Measurements on Si (Fd-3m) at ambient pressure find a volume of 20.02 Å³/atom (298 K, diffraction).
Task: estimate the DFT (PBEsol) result for hexagonal diamond Si (P63/mmc) (at 8 GPa).
Answer: volume per atom 18.6 Å^3/atom

Q: What does DFT (PBEsol) give for Lu (P63/mmc) (-1% uniaxial strain along [0001])?
A: The average strain perpendicular to the loading direction is 0.171 %.

In experiments on ScCuO2 (R-3m), the optical gap is 3.88 eV (3-layer polytype, powder, UV-vis absorption spectra).
Task: estimate the TASK result for delafossite ScCuO2 (R-3m).
Answer: calculated min. direct gap 2.917 eV

Experiment gives YPt3 (Pm-3m) a volume of 16.84 Å³/atom (diffraction).
Task: estimate the r2SCAN meta-GGA result for AuCu3-type YPt3.
Answer: volume per atom 17.2 Å^3/atom

As measured, unstrained Ti (P63/mmc) has a volume of 17.64 Å³/atom (diffraction).
Task: estimate the MEAM (force field) result for alpha-titanium (-1.6% (0001) biaxial strain).
Answer: volume per atom 17.3 Å^3/atom

Q: What does PET-OMAD-S (machine-learned potential) give for B11 TiAg (P4/nmm)?
A: The Hill shear modulus is 32.35 GPa, the Hill-averaged Young's modulus is 88.48 GPa, the elastic stiffness constant C11 is 188.1 GPa, the elastic stiffness constant C12 is 48.06 GPa, the elastic stiffness constant C13 is 91.25 GPa and the elastic stiffness constant C33 is 165.0 GPa.

Q: What does Stillinger-Weber (force field) give for CdZn2S2Te (P3m1)?
A: The lowest optical phonon frequency at Γ (imaginary shown as negative) is 66.66 cm-1.

Experiment gives Al (Fm-3m) at ambient pressure a volume of 16.60 Å³/atom (diffraction).
Task: estimate the MACE-MPA-0 (machine-learned potential) result for Al (Fm-3m) (at 10 GPa).
Answer: volume per atom 15.0 Å^3/atom